First-principles data

Q: What does r2SCAN give for the (010) surface of YMoN3 [P21/m] (5.4 Å film)?
A: The electron affinity is 2.93 eV.

Task: estimate the optB88-vdW result for I(Se) (site 1 of 3) in ordered GeS0.25Se0.75 [P2_1] (substituted fraction x = 1/12) (remark: doubtful: it includes the strain energy of another functional's geometry).
Answer: substitution energy 0.71 eV

Task: estimate the HSEsol result for the (0001) surface plane of Ni2Sn3 intermetallic [R-3c] (10.9 Å thick film).
Answer: work function 4.07 eV

Task: estimate the r2SCAN result for In3PAs2 [Pm].
Answer: volume 27.5 Å³/atom

Task: estimate the r2SCAN+SOC result for the (001) surface plane of cesium calcium fluoride (Cs2CaF4) [I4/mmm] (14.7 Å thick film).
Answer: surface energy 0.16 J/m2

Q: What does PBEsol give for the (010) surface plane of CoPt5 intermetallic [Cmmm] (11.6 Å thick film)?
A: The density of states within about 0.2 eV of the Fermi level is 1.356 states/eV per atom, the spin polarisation near the Fermi level is -30.30 % and the largest spin moment on one atom is 2.053 μB.

Q: What does PBEsol0 give for neutral S(i) in KLaGeS4 [P2_1] (supercell size: 28 atoms)?
A: The calculated widest gap near the Fermi level is 4.061 eV and the calculated gap between filled and empty levels is 4.061 eV.
As measured, undoped KLaGeS4 (P21) has a band gap of 3.34 eV.

Task: estimate the PBEsol+D3(BJ) result for the (101) surface plane of SrMgZn intermetallic [P4/nmm] (7.9 Å thick film).
Answer: work function 3.38 eV

Q: What does HSE06 give for neutral V(Se) (next to 2 Hf and 1 Ta) in a sheet of ordered Hf0.5Zr0.5TaSe4 (supercell size: 36 atoms)?
A: The density of states within about 0.4 eV of the Fermi level is 0.214 states/eV per atom.

Task: estimate the HISS result for Zr6GeBi2(10-10) [P-62m] (6.6 Å thick film) (remark: doubtful: it includes the strain energy of another functional's geometry).
Answer: surface energy 1.46 J/m2

Task: estimate the r2SCAN+rVV10 result for neutral Pb(Bi) in PbBi2Po4 [R-3m] (28-atom supercell, elemental reference states).
Answer: defect formation energy 0.03 eV

Task: estimate the PBEsol result for the (110) surface plane of Pd5CuIn4 intermetallic [P4/mmm] (4.5 Å thick film).
Answer: surface energy 1.06 J/m2

Q: What does PET-MAD-S 1.6 (machine-learned potential) give for silver copper indium telluride (AgCuIn2Te4) [I-42m]?
A: The volume is 32.1 Å³/atom.

Task: estimate the BEEF-vdW result for Pb(Ti) (site 1 of 2) in titanium zinc indium oxide (Ti4ZnInO2) [P-6m2] (substituted fraction x = 1/16) (remark: doubtful: it includes the strain energy of another functional's geometry).
Answer: substitution energy 2.82 eV

Q: What does r2SCAN give for S substituting for O (next to 1 Mg and 2 Ni) in Mg2Ni3O8 [C2/m] (1 in 16) (remark: doubtful)?
A: The substitution energy is 1.70 eV.

Q: What does r2SCAN-L give for Nb substituting for W (next to 3 Se and 3 Te) in TaW3Se6Te2 [P-6m2] (1 in 9) (remark: doubtful: it includes the strain energy of another functional's geometry)?
A: The substitution energy is -1.07 eV.

Q: What does r2SCAN+SOC give for a nanosheet of ordered WS1.5Te0.5 [C2/m] (1 ML)?
A: The hole mass (harmonic mean over directions) is 0.387 m_e.

Task: estimate the r2SCAN+D3(BJ)-ATM result for neutral Sr(Mg) (site 2 of 3) in SrCa2Mg9 intermetallic [R-3m] (supercell size: 48 atoms).
Answer: density of states within about 0.4 eV of the Fermi level 0.572 states/eV per atom

Task: estimate the optB88-vdW result for Pt2In3 [P-3m1].
Answer: density of states within about 0.4 eV of the Fermi level 0.274 states/eV per atom

Task: estimate the PBEsol result for Ag(Ru) in Ru2CoAl3 intermetallic [P-3m1] (substituted fraction x = 1/12) (remark: doubtful).
Answer: substitution energy 0.62 eV

Q: What does HSE06 give for Ba4CuPt7 intermetallic [P2/m] (two widely spaced dopants)?
A: The density of states within about 0.4 eV of the Fermi level is 0.363 states/eV per atom.

Task: estimate the PBEsol result for the (11-20) surface of Ni3Fe [R-3m] (3.7 Å film).
Answer: net moment 1.28 μB/atom

Task: estimate the SCAN+rVV10 result for Se(S) (next to 4 Ni) in cobalt nickel sulfide (CoNi5S8) [F-43m] (6.25% Se-doped).
Answer: density of states within about 0.4 eV of the Fermi level 0.532 states/eV per atom

Task: estimate the r2SCAN result for a neutral H interstitial in La3AlO [Pm-3m] (40-atom cell, from the pure elements).
Answer: defect formation energy -0.24 eV